{"formula": "Ga2Se2Te", "sg": "C2/m, No. 12", "xc": "PET-OMAD-S (machine-learned potential)", "volume [Å³ per atom]": 23.9, "expt.": "Ga2Se2Te (I41md): volume = 28.26 Å³/atom (diffraction)"}
{"formula": "Sc6CoO12", "sg": "R-3", "xc": "PBEsol", "volume [Å³ per atom]": 10.7}
{"formula": "PtCuAgSb (platinum copper silver antimonide)", "sg": "F-43m, No. 216", "xc": "AM05", "volume [Å³ per atom]": 16.5}
{"formula": "GaAl3N3As", "sg": "Cm", "case": "at 6 GPa", "xc": "HSE06", "volume [Å³ per atom]": 12.7}
{"formula": "Sc2IrCo intermetallic", "sg": "Fm-3m, No. 225", "xc": "LDA", "volume [Å³ per atom]": 15.0}
{"formula": "NaTaO3", "sg": "R-3", "xc": "PBEsol", "volume [Å³ per atom]": 12.9, "expt.": "NaTaO3 (Pnma): volume = 12.54 Å³/atom (diffraction)"}
{"formula": "Pd5GaP (palladium gallium phosphide)", "sg": "P4/mmm, No. 123", "xc": "optB88-vdW", "volume [Å³ per atom]": 15.2}
{"formula": "Ba2GaAl", "sg": "R3m", "xc": "TM", "volume [Å³ per atom]": 38.7}
{"formula": "B27 TiSi", "xc": "PET-MAD-S 1.6 (machine-learned potential)", "volume [Å³ per atom]": 14.8}
{"formula": "Cs2YbCl4 (cesium ytterbium chloride)", "sg": "I4/mmm, No. 139", "case": "(001) plane strained biaxially by +0.75%", "xc": "r²SCAN", "volume [Å³ per atom]": 36.2}
{"formula": "CaMg2Sb2 (calcium magnesium antimonide)", "sg": "P-3m1, No. 164", "xc": "r²SCAN", "volume [Å³ per atom]": 28.5, "expt.": "volume = 28.51 Å³/atom (diffraction)"}
{"formula": "AuGa2AlAs4", "sg": "I-42m", "xc": "HSE06", "volume [Å³ per atom]": 23.2}